We ran DFT-PBEsol on a neutral O-site vacancy (VO) (site 3 of 6) in SiCO4 [P2, #3] (36 atoms/cell) and found that its greatest distance moved by any host atom is 0.363 Å.
When substitutional C on the N site (C_{N}) (next to 3 V) in Al3V3N8 [P-6, #174] (C doping level: 12.5%) is calculated with DFT-PBEsol (remark: doubtful: the average over energy may be far from the value at the Fermi level itself, and can even change the other way), the N(E) within ~0.4 eV of EF is 0.162 states/eV per atom.
We ran MACE-MPA-0 (machine-learned potential) on KNaTeO3 [P3, #143] and found that its highest zone-center phonon frequency of the computed cell is 717.2 cm⁻¹.
When In3GaSb2P2 [Cmm2, #35] is calculated with DFT-PBEsol, the cell volume per atom is 28.3 Å3/atom.
When substitutional Sb on the Se site (SbSe) in MnSe2O6 [P2_1/c, #14] (Sb doping level: 25%) is calculated with DFT (r2SCAN), the largest local magnetic moment (spin contribution) is 2.784 μ_B.
When In2GaAlAs4 (010) [Cm, #8] (4.2-Å-thick slab) is calculated with HSE06@PBE, the calculated VBM–CBM gap is 2.21 eV.
We ran mBJ on a neutral Ge-site vacancy (VGe) (site 3 of 5) in Ge5Si3 [P3m1, #156] (32 atoms/cell) and found that its calculated E_gap (HOMO-LUMO) is 0.000 eV.
We ran DFT-PBE on zinc-blende SiGe (remark: doubtful: it includes the strain energy of another functional's geometry) and found that its E_form is 0.04 eV per atom.
We ran SevenNet-l3i5 (machine-learned potential) on HgZn4Se4Te [Imm2, #44] and found that its cell volume per atom is 26.1 Å3/atom.
We ran AM05 on a neutral Al-site vacancy (VAl) (site 2 of 4) in CdZnAl4O8 [Cm, #8] (28 atoms/cell) and found that its total spin moment per cell is 3 μ_B and its largest local magnetic moment (spin contribution) is 0.342 μ_B.
When Pb5SnSe6 (010) [C2/m, #12] (19.3-Å-thick slab) is calculated with DFT-PBEsol, the average distance from each atom to its closest neighbor is 2.925 Å, the height difference between the highest and lowest nuclei in the film is 17.01 Å and the shortest interatomic contact is 2.792 Å.
We ran MACE-MPA-0 (machine-learned potential) on Al3Sb2As [P3m1, #156] and found that its cell volume per atom is 27.6 Å3/atom.
We ran DFT-PBEsol on a neutral Te-site vacancy (VTe) in Y2TeSe [R-3m, #166] (relative to the pure elements, supercell of 28 atoms) and found that its formation energy E_f is 3.46 eV.
When Ba2SnAs2 [Cmc2_1, #36] is calculated with DFT-PBEsol, the elastic-constant Debye temperature TD is 190.6 K.
When substitutional Hg on the Al site (HgAl) in Al2AsPO8 [I-4, #82] (1/4 substitution) is calculated with DFT (r2SCAN), the total spin moment per cell is 1 μ_B and the largest local magnetic moment (spin contribution) is 0.211 μ_B.
When a neutral Hf-site vacancy (VHf) in HfZrO4 [P-42_1m, #113] (relative to the pure elements, supercell of 24 atoms) is calculated with DFT (LDA) (remark: doubtful: it includes the strain energy of another functional's geometry), the formation energy E_f is 18.00 eV.
When monoclinic Y2O3 (100) (11.3-Å-thick slab) is calculated with DFT-PBE (remark: doubtful: it includes the strain energy of another functional's geometry), the surface energy γ is 1.17 J m⁻². In experiments on Y2O3 (monoclinic, C2/m), the mean surface energy is 2.78 J/m² (surface enthalpy).
We ran DFT (r2SCAN) on a neutral Li-site vacancy (VLi) in BaLi2GeS4 [I-42m, #121] (32 atoms/cell) and found that its average outward breathing displacement of the defect's nearest neighbours is 0.084 Å and its greatest distance moved by any host atom is 0.091 Å.
When substitutional Zn on the Al site (ZnAl) in GaAlO3 [R-3, #148] (Zn doping level: 12.5%) is calculated with r2SCAN+D3(BJ), the calculated widest DOS gap near the Fermi level EF is 4.457 eV and the calculated E_gap (HOMO-LUMO) is 0.000 eV. When GaAlO3 (alloy, R-3c) is measured, the band gap is 6.45 eV (film, XPS energy-loss onset).
We ran DFT-PBE on a neutral O vacancy in α-cristobalite SiO2 [P41212] (24-atom cell) and found that its average outward breathing displacement of the defect's nearest neighbours is -0.300 Å and its greatest distance moved by any host atom is 0.922 Å.
We ran DFT (r2SCAN) on Au2InGa2 (0001) [P6_3/mmc, #194] (12.8-Å-thick slab) (remark: doubtful) and found that its workfunction is 4.17 eV.
We ran r2SCAN+D3(BJ) on α-LiGaO2 (11-20) [R-3m, #166] (8.7-Å-thick slab) and found that its EA is 2.88 eV.
When ZrTi2N3 (001) [Immm, #71] (9.3-Å-thick slab) is calculated with rev-vdW-DF2, the N(E) within ~0.2 eV of EF is 0.371 states/eV per atom.
We ran PBE+D3(BJ) on Cd2PCl (11-20) [P3m1, #156] (6.5-Å-thick slab) and found that its E_vac − E_VBM is 5.38 eV.
We ran MEAM (force field) on NiPt (10-10) [R-3m, #166] (4.6-Å-thick slab) and found that its surface energy γ is 1.92 J m⁻².
We ran PW91 on Hg2SSe (11-20) [P3m1, #156] (6.4-Å-thick slab) (remark: doubtful: it includes the strain energy of another functional's geometry) and found that its surface energy γ is 0.13 J m⁻².
When the (100) surface of Al2GaPAs2 [Imm2] (7.9 Å film) is calculated with HSE06@PBE, the E_vac − E_VBM is 5.74 eV.
When Ga substituting for Ag in LuAg [Pm-3m] (1 in 16) is calculated with DFT-PBE, the unit-cell edge length a is 3.558 Å, the average distance from the dopant site to its 8 nearest neighbors is 3.069 Å and the volume change per atom is -0.123 %.
When a neutral S vacancy in a sheet of WSSe (36-atom cell) is calculated with HSE06@PBE (remark: doubtful), the EA is 4.14 eV.
When Ga4AlP2As3 (11-20) [R3m, #160] (5.9-Å-thick slab) is calculated with DFT (r2SCAN), the calculated direct band gap is 0.682 eV.
We ran MACE-MPA-0 (machine-learned potential) on Ni2GeSi (100) [P2_1, #4] (4.6-Å-thick slab) and found that its surface energy γ is 0.79 J m⁻².
We ran PET-OMAD-S (machine-learned potential) on the (0001) surface of Ni2In3 [P-3m1] (21.5 Å film) and found that its surface energy γ is 1.19 J m⁻².